Simulation summary

TiSn3S6Se2 in P-3m1, neutral vacancy on the selenium sublattice, 36-atom supercell | HSE06+D3(BJ) (remark: doubtful: the cells may differ in a second way, such as a distortion that only some of them made, so their differences needn't come from the stated change) | calculated widest gap in the density of states around EF: 0.950 eV | calculated electronic gap between occupied and empty levels: 0.950 eV
stannite Cu2ZnSiTe4 in I-42m | BLYP | calculated widest gap in the density of states around EF: 0.257 eV | calculated electronic gap between occupied and empty levels: 0.257 eV [lab value: band gap = 1.47 eV (tetragonal)]
chalcopyrite-type zinc silicon phosphide, substitutional ruthenium impurity at the zinc site, 1/8 substitution | DFT-HSE06 | calculated widest gap in the density of states around EF: 0.694 eV | calculated electronic gap between occupied and empty levels: 0.000 eV [lab value: undoped ZnSiP2 (I-42d): band gap = 2.07 eV (experimental pseudodirect gap quoted from Landolt-Börnstein)]
MgCd2S2Se in Imm2 | DFT (LDA) | calculated widest gap in the density of states around EF: 1.189 eV | calculated electronic gap between occupied and empty levels: 1.189 eV
Cu2Te2O5Cl2 in P-4 | HSEsol (remark: not the ground state; doubtful) | calculated widest gap in the density of states around EF: 2.985 eV
Ba2CdS3 in Pnma, substitutional chlorine impurity at the sulfur site (site 1 of 3), 1/24 substitution | DFT-r2SCAN | calculated widest gap in the density of states around EF: 2.467 eV | calculated electronic gap between occupied and empty levels: 0.000 eV
Ba2Ag2SeTeF2 in P4mm, substitutional sulfur impurity at the tellurium site, 1/4 substitution | r²SCAN+rVV10 | calculated widest gap in the density of states around EF: 1.735 eV | calculated electronic gap between occupied and empty levels: 1.735 eV
In5GaP3As3 in Cm | r²SCAN+D4 | calculated widest gap in the density of states around EF: 0.641 eV | calculated electronic gap between occupied and empty levels: 0.641 eV
In7GaTe4Se4 in Pm, substitutional sulfur impurity at the selenium site (site 2 of 4), dopant: S, 12.5% | MS1 | calculated widest gap in the density of states around EF: 0.402 eV | calculated electronic gap between occupied and empty levels: 0.402 eV
SrMnF5 in C2/c | DFT-HSE06 (remark: not the ground state; doubtful) | calculated widest gap in the density of states around EF: 3.139 eV
ZrMo2O8 in C2/m, Hf substituting for Zr, 1 in 4 | r²SCAN+rVV10 (remark: doubtful: the cells may differ in a second way, such as a distortion that only some of them made, so their differences needn't come from the stated change) | calculated widest gap in the density of states around EF: 3.636 eV | calculated electronic gap between occupied and empty levels: 3.636 eV
SrNi2V2O8 in R-3, neutral vanadium on the strontium site, 52-atom supercell | HISS (remark: doubtful) | calculated widest gap in the density of states around EF: 3.297 eV
LaSc2BiO6 in Pmm2 | DFT-r2SCAN | calculated widest gap in the density of states around EF: 3.557 eV | calculated electronic gap between occupied and empty levels: 3.557 eV
La3Y2LuO9 in P3m1 | DD-RSH-CAM | calculated widest gap in the density of states around EF: 4.806 eV | calculated electronic gap between occupied and empty levels: 4.806 eV
Y2Sc3AlN6 in C2 | DFT-r2SCAN | calculated widest gap in the density of states around EF: 0.756 eV | calculated electronic gap between occupied and empty levels: 0.756 eV
In5GaAs5Sb in Cm, neutral interstitial arsenic, 36-atom supercell | DFT-HSE06 | calculated widest gap in the density of states around EF: 0.235 eV | calculated electronic gap between occupied and empty levels: 0.000 eV